{"formula": "trigonal Br₂ClNa₃", "sg": "P3̄m1, No. 164", "xc": "PBEsol+SOC", "cell volume per atom [Å3/atom]": 25}
{"formula": "tetragonal P₂ScTaTi₂", "sg": "I4mm, No. 107", "xc": "optB88-vdW", "cell volume per atom [Å3/atom]": 16}
{"formula": "rhombohedral Cl₆In₂NaY", "sg": "R3, No. 146", "xc": "PET-MAD-S 1.6 (machine-learned potential)", "cell volume per atom [Å3/atom]": 30}
{"formula": "CoNiCuAl2", "sg": "P3m1", "xc": "HISS", "cell volume per atom [Å3/atom]": 13}
{"formula": "rhombohedral MgP₃", "sg": "R3̄m, No. 166", "xc": "PET-MAD-S 1.6 (machine-learned potential)", "cell volume per atom [Å3/atom]": 20}
{"formula": "monoclinic C₂F₆S", "sg": "P2₁/m, No. 11", "xc": "PBEsol+D3(BJ)", "cell volume per atom [Å3/atom]": 14}
{"formula": "Ti3SnO8", "sg": "Immm", "xc": "PET-MAD-S 1.6 (machine-learned potential)", "cell volume per atom [Å3/atom]": 11}
{"formula": "α-MoTe₂", "case": "2 GPa", "experiment": "MoTe2 (P63/mmc) at ambient pressure: volume = 24.96 Å³/atom (diffraction)", "xc": "rev-vdW-DF2", "cell volume per atom [Å3/atom]": 24}
{"formula": "Hf2NiGa", "sg": "P4/mmm", "xc": "r2SCAN meta-GGA", "cell volume per atom [Å3/atom]": 17}
{"formula": "triclinic Br₂Cl₄PdSe₂", "sg": "P1̄, No. 2", "xc": "r2SCAN+D3(BJ)", "cell volume per atom [Å3/atom]": 28}
{"formula": "Mg2SiO4", "sg": "P-3m1", "case": "+2.4% uniaxial strain along [1-100]", "experiment": "unstrained Mg2SiO4 (Pnma): volume = 10.34 Å³/atom (diffraction)", "xc": "SevenNet-l3i5 (machine-learned potential)", "cell volume per atom [Å3/atom]": 11}
{"formula": "cubic ErIr₄Sr", "sg": "F4̄3m, No. 216", "xc": "HISS", "cell volume per atom [Å3/atom]": 18}